{"formula": "trigonal K2AgRhH6", "sg": "P-3m1, #164", "case": "lattice fixed to that of Rb2AgRhH6", "xc": "evGW0@r2SCAN", "calculated E_g (direct) [eV]": 4.486}
{"formula": "In2Al5Sb4As3", "sg": "R3m", "case": "at 1 GPa", "xc": "GW (G0W0 from PBEsol)", "calculated E_g (direct) [eV]": 1.135}
{"formula": "MgSnF6", "sg": "Fm-3m", "xc": "LDA", "calculated E_g (direct) [eV]": 5.083}
{"formula": "α-PbO2-type SnO2", "experiment": "SnO2 (Pbcn): band gap = 3.74 eV (film, optical transmission)", "xc": "LDA", "calculated E_g (direct) [eV]": 1.443}